crystal, symmetry, case, functional, remark, result, measured
cubic SrCl2, -, relaxed from the Pbcn phase, MS2, -, average volume per atom 29 Å³ per atom, volume = 28.30 Å³/atom (diffraction)
Ge2Sc2S5, -, two-dimensional crystal, GGA-PBEsol, -, ionisation energy 5.9 eV, -
FeNbSe4, No. 10, -, rev-vdW-DF2, -, ΔHf -0.5 eV atom⁻¹, -
GeSi2O6, No. 5, biaxially strained by -4.5% in the (001) plane, GGA-PBEsol, -, computed minimum vertical band gap 4.891 eV, -
Pb2TiSiO6, Fm-3m, -, MACE-MPA-0 (machine-learned potential), without LO-TO splitting, ω_max(Γ) 726 1/cm, -
Hf3Ge3N8, No. 44, -, r²SCAN+D3(BJ)-ATM, -, lowest zone-centre optic mode frequency (negative when imaginary) 83.04 1/cm; mean electronic dielectric constant ε∞ 7.770; n∞ (orientational average) 2.788, -
In2SeS, P-6m2, -, GW (G0W0@PBE), -, computed minimum vertical band gap 1.191 eV, -
NaMnSb, No. 129, -, GGA-PBEsol, -, largest atomic spin magnetic moment 3.596 μ_B, "ordered moment = 4.08 μB (powder, for Mn, 24 K, neutron diffraction)"